DFT results

- Rb2PdH6 (Fm-3m), neutral H vacancy, 36-atom cell: DFT-r2SCAN net spin moment of the cell 1 μB, largest spin moment on one atom 0.191 μB
- SnPb4S5 (C2/m, #12): DFT-HSE06 theoretical band gap 0.59 eV; vs observed: Pb0.8Sn0.2S (alloy, Pnma): band gap 1.22 eV (295 K, diffuse reflectance)
- Pb4AsI5 (P-1, #2), neutral As interstitial, 30-site supercell: DFT-HSE06 theoretical widest gap near the Fermi level 0.473 eV, theoretical gap between filled and empty levels 0.000 eV
- Mn2CrSi (Fm-3m, #225): DFT-r2SCAN density of states within about 0.4 eV of the Fermi level 0.659 states/eV per atom